Computed values

Pt4S3Se5 (Pm) was studied in r²SCAN+D3(BJ), where its volume equals 20.2 Å³/atom.
Within SevenNet-0 (machine-learned potential), ordered ScTa$_{0.5}$Nb$_{0.5}$Pd$_6$ (I4/mmm) is found to have a volume of 15.8 Å³/atom.
La2Rh5B4 (Fmmm) was studied in MACE-MPA-0 (machine-learned potential), where its volume equals 14.5 Å³/atom. Experimentally, it has a volume of 14.17 Å³/atom (diffraction).
ordered Na$_{0.5}$Li$_{0.5}$N$_3$ (P2/m) was studied in PET-MAD-S 1.6 (machine-learned potential), where its volume equals 12.4 Å³/atom.
Within MACE-MPA-0 (machine-learned potential), CaNi$_2$Al$_2$ (Fmmm) is found to have a volume of 16.8 Å³/atom.
ordered In$_{0.75}$Ga$_{0.25}$Sb$_{0.5}$As$_{0.5}$ (Amm2) was studied in HSE06, where its volume equals 31.8 Å³/atom.
Ru$_2$Ni$_3$Pt$_5$Pd$_2$ (Imm2) was studied in HSE12 (remark: doubtful: the cells may be in different spin or electronic states, so their differences needn't come from the stated change), where its volume equals 14.3 Å³/atom.
Within PBEsol, Rh$_4$Ni$_3$Ge (I4/mmm) is found to have a volume of 12.4 Å³/atom.